CrB-type NdPt: calculated and measured properties

Volume: calculated: PBEsol 22.88 Å³/atom; r2SCAN 24.05 Å³/atom; PBE 24.47 Å³/atom; MACE-MPA-0 (machine-learned potential) 24.47 Å³/atom | expt.: 23.51 Å³/atom (diffraction)